When SbTeI (C2/m) is calculated with r2SCAN0, the V/N is 37.3 Å3/atom. In experiments on SbTeI (C2/m), the volume is 34.63 Å³/atom (diffraction).

When rock-salt lithium fluoride is calculated with r2SCAN0, the zone-center transverse-optic mode frequency ωTO is 328 cm-1. Experimentally, it has a zone-centre TO phonon of 306 cm⁻¹ (295 K, main mode of two-oscillator fit, infrared reflectivity oscillator fit).

When beryllium hexaaluminate (P2_1/c, #14) is calculated with BEEF-vdW, the lattice parameter a is 9.025 Å, the cell parameter along the b axis is 13.980 Å, the c lattice constant is 9.659 Å and the interaxial angle β is 90.03 degrees.

When Ge1 Ir1 (Pnma, #62) is calculated with PBE, the E_f is -0.30 eV atom⁻¹. When it is measured, the formation enthalpy is -66.2 kJ/mol (by direct synthesis calorimetry).